{"compound": "Hf2SSe5Zr", "space_group": "P3m1", "system": "+1.6% biaxial strain in the (0001) plane", "method": "vdW-DF-C09", "calculated band gap [eV]": 0.42}
{"compound": "Hg6SeSTe4", "space_group": "C222", "method": "r2SCAN", "volume [Å³/atom]": 32.9}
{"compound": "MgO6Sn2Zn", "space_group": "R3", "system": "+3.6% biaxial strain in the (0001) plane", "method": "rigid-ion Morse (force field)", "energy relative to the unstrained cell [meV/atom]": 29.81, "mean in-plane stress, positive in tension [GPa]": 11.21}
{"compound": "GaMnO5Sr2", "space_group": "Ima2", "method": "PBE+U", "lattice constant a [Å]": 16.11, "lattice constant b [Å]": 5.680, "lattice constant c [Å]": 5.483, "measured": "a = 16.124, b = 5.563, c = 5.403 Å (diffraction, on the paper's own axes)"}
{"compound": "Co2Fe3MnO8", "space_group": "R-3m", "method": "r2SCAN", "largest spin moment on one atom [μB]": 4.080}
{"compound": "NiPd2RuSi4", "space_group": "Pm", "system": "+1.2% uniaxial strain along [100]", "method": "LDA (VWN)", "density of states within about 0.2 eV of the Fermi level [states/eV per atom]": 0.246}
{"compound": "VTiCN", "space_group": "R3m", "system": "-1% uniaxial strain along [0001]", "method": "PET-OMAD-S (machine-learned potential)", "energy relative to the unstrained cell [meV/atom]": 1.079, "uniaxial stress, positive in tension [GPa]": -3.846}
{"compound": "GeO6Ti2", "space_group": "C222", "method": "r2SCAN", "remark": "doubtful", "electron effective mass [m_e]": 1.56}
{"compound": "AlAsIn3P3", "space_group": "Aem2", "system": "-0.5% uniaxial strain along [010]", "method": "PBE+D3", "calculated band gap [eV]": 0.91}
{"compound": "Cl6GeSnTl2", "space_group": "P4/mmm", "system": "at 8 GPa", "method": "PET-OMAD-S (machine-learned potential)", "volume [Å³/atom]": 24.6}
{"compound": "zirconium ditelluride", "space_group": "P-3m1", "system": "+1.5% biaxial strain in the (0001) plane", "method": "optB88-vdW", "volume [Å³/atom]": 32.4}
{"compound": "Cu5Pt3", "space_group": "P-6m2", "method": "EAM (force field)", "volume [Å³/atom]": 12.9}
{"compound": "ordered W0.5Mo0.5Te2", "space_group": "P-3m1", "method": "LDA", "electron effective mass [m_e]": 0.49}
{"compound": "β-NaFeO2-type zinc germanium nitride", "system": "+1% biaxial strain in the (001) plane, other dimensions held", "method": "PBE", "mean distance to the nearest neighbour [Å]": 1.937, "shortest distance from N to its first shell of neighbours [Å]": 1.891, "longest distance from N to its first shell of neighbours [Å]": 2.087}
{"compound": "Au2CoCu", "space_group": "C2/m", "method": "PET-OMat-S (machine-learned potential)", "bulk modulus [GPa]": 138}
{"compound": "AlInO6Zn3", "space_group": "R3m", "system": "-3.6% uniaxial strain along [1-100], other dimensions held", "method": "r2SCAN", "energy relative to the unstrained cell [meV/atom]": 12.37, "uniaxial stress, positive in tension [GPa]": -9.297}